Simulation summary

* PbSi3 (C2/m): r2SCAN+SOC DOS near EF (about ±0.4 eV) 0.114 states/eV per atom
* YZr4O9 (P1), pressurized to 10 GPa: GGA-PBEsol DOS near EF (about ±0.4 eV) 0.270 states/eV per atom
* TiVTa2O8 (Imm2): GGA-PBEsol DOS near EF (about ±0.4 eV) 0.394 states/eV per atom, near-EF spin polarization 69.10 %, G_VRH 101.6 GPa, aggregate Young's modulus Y (VRH) 265.2 GPa, highest phonon frequency at q = 0 for the cell used in the calculation 774.7 cm⁻¹, largest local spin magnetic moment μ_spin 1.706 Bohr magnetons
* NbTi5C6 (P-3m1), under uniaxial strain of +3% in the [0001] direction: AM05 DOS near EF (about ±0.4 eV) 0.236 states/eV per atom
* La2PdSn (P4/mmm): HSE06 DOS near EF (about ±0.4 eV) 0.633 states/eV per atom
* Y2GeSe (R-3m): HISS DOS near EF (about ±0.4 eV) 0.111 states/eV per atom
* Ta5Cu (P2/m): GGA-PBEsol DOS near EF (about ±0.4 eV) 0.767 states/eV per atom
* ordered Ta1.75Nb0.25Mo (I4/mmm): r²SCAN DOS near EF (about ±0.4 eV) 0.906 states/eV per atom, highest phonon frequency at q = 0 for the cell used in the calculation 230.5 cm⁻¹, excess enthalpy over a mechanical mixture of P4/mmm Ta2Mo and P4/mmm Nb2Mo 4.817 meV per atom
* NbWMo2Se8 (Pmm2): r2SCAN+D3(BJ) DOS near EF (about ±0.4 eV) 0.310 states/eV per atom
* L10 CoPd: r²SCAN DOS near EF (about ±0.4 eV) 0.858 states/eV per atom, near-EF spin polarization -69.46 %, highest phonon frequency at q = 0 for the cell used in the calculation 266.6 cm⁻¹, largest local spin magnetic moment μ_spin 2.157 Bohr magnetons [experimental value: CoPd (alloy, Fm-3m): ordered moment 2 μB (for Co, neutron diffuse scattering)]
* TaTi2N3 (P63mc), in the unit cell of TaW2N3: r²SCAN DOS near EF (about ±0.4 eV) 0.458 states/eV per atom, near-EF spin polarization -7.08 %, largest local spin magnetic moment μ_spin 0.329 Bohr magnetons
* Cs2KRbO4Cl2 (Cm): GGA-PBEsol (remark: doubtful: the average over energy may be far from the value at the Fermi level itself, and can even change the other way) DOS near EF (about ±0.4 eV) 1.049 states/eV per atom
* Sc3Os2Au (P4/mmm): HSEsol DOS near EF (about ±0.4 eV) 0.301 states/eV per atom
* ordered Co5Si0.5Ge0.5 (C2/m): PBEsol+SOC DOS near EF (about ±0.4 eV) 1.326 states/eV per atom, largest local spin magnetic moment μ_spin 1.387 Bohr magnetons, maximum absolute site-resolved orbital moment m_orb 0.061 Bohr magnetons
* Y2SnGe (Pm): r²SCAN DOS near EF (about ±0.4 eV) 0.485 states/eV per atom, highest phonon frequency at q = 0 for the cell used in the calculation 195.8 cm⁻¹, excess enthalpy over a mechanical mixture of Cmcm YSn and Cmcm YGe 28.59 meV per atom
* Sr3Ag2Sn2P4 (P-3m1): AM05 DOS near EF (about ±0.4 eV) 0.316 states/eV per atom
* Sr2Mg4Pt2SnPb (Amm2): r2SCAN+SOC DOS near EF (about ±0.4 eV) 0.506 states/eV per atom, excess enthalpy over a mechanical mixture of I4mm SrMg2PtSn and I4mm SrMg2PtPb 0.661 meV per atom
* GdYMn2Fe2Si4 (C222): optB86b-vdW+U DOS near EF (about ±0.4 eV) 0.668 states/eV per atom, near-EF spin polarization -28.49 %, largest local spin magnetic moment μ_spin 6.886 Bohr magnetons
* CeCoSi3 (Fmm2): r²SCAN DOS near EF (about ±0.4 eV) 1.207 states/eV per atom, highest phonon frequency at q = 0 for the cell used in the calculation 407.6 cm⁻¹
* Pt4S2SeOTe4 (Cm): HSE06 DOS near EF (about ±0.4 eV) 0.158 states/eV per atom
* Ba3GeSn2O9 (P-3m1), in the unit cell of Ba3PbSn2O9: r²SCAN DOS near EF (about ±0.4 eV) 0.280 states/eV per atom
* BaSrFe2O6 (Fm-3m): SCAN+rVV10 DOS near EF (about ±0.4 eV) 0.171 states/eV per atom, near-EF spin polarization 15.45 %, largest local spin magnetic moment μ_spin 3.405 Bohr magnetons, excess enthalpy over a mechanical mixture of Pm-3m BaFeO3 and Pm-3m SrFeO3 10.88 meV per atom
* Hf3TaSe6Te2 (P2/m): rev-vdW-DF2 DOS near EF (about ±0.4 eV) 0.309 states/eV per atom
* Sc2NbSiO7 (Cm), in the unit cell of Sc2NbVO7: TPSS (remark: doubtful: a missing or small moment may come from starting with too little spin, or none) DOS near EF (about ±0.4 eV) 0.414 states/eV per atom
* Sr2CuAgAl4Si2 (C2): SG4 DOS near EF (about ±0.4 eV) 0.234 states/eV per atom
* Ba2BeAs2 (Cmc21): r2SCAN+SOC DOS near EF (about ±0.4 eV) 0.109 states/eV per atom
* La2SbSe (C2/m): LDA DOS near EF (about ±0.4 eV) 0.391 states/eV per atom
* Sc2TiIn3 (P4/mmm): N12 DOS near EF (about ±0.4 eV) 0.945 states/eV per atom, largest local spin magnetic moment μ_spin 0.000 Bohr magnetons
* Y2ScRh3Ni3In3 (Imm2), +1% isotropic strain within the (010) plane: vdW-DF3-opt1 DOS near EF (about ±0.4 eV) 0.672 states/eV per atom
* K3RbF8 (Immm): r2SCAN+D3(BJ)-ATM (remark: doubtful: the average over energy may be far from the value at the Fermi level itself, and can even change the other way) DOS near EF (about ±0.4 eV) 0.881 states/eV per atom
* Ca4Mn4Sn3Ge (I4mm), in the unit cell of Sr4Mn4Sn3Ge: LDA DOS near EF (about ±0.4 eV) 0.915 states/eV per atom, near-EF spin polarization -19.71 %, largest local spin magnetic moment μ_spin 3.270 Bohr magnetons
* Zr2Pt2Se7Te (P3m1), under uniaxial strain of +0.5% in the [1-100] direction: rVV10 DOS near EF (about ±0.4 eV) 0.299 states/eV per atom, E_strain 0.191 meV per atom, uniaxial stress (tension positive) 0.484 GPa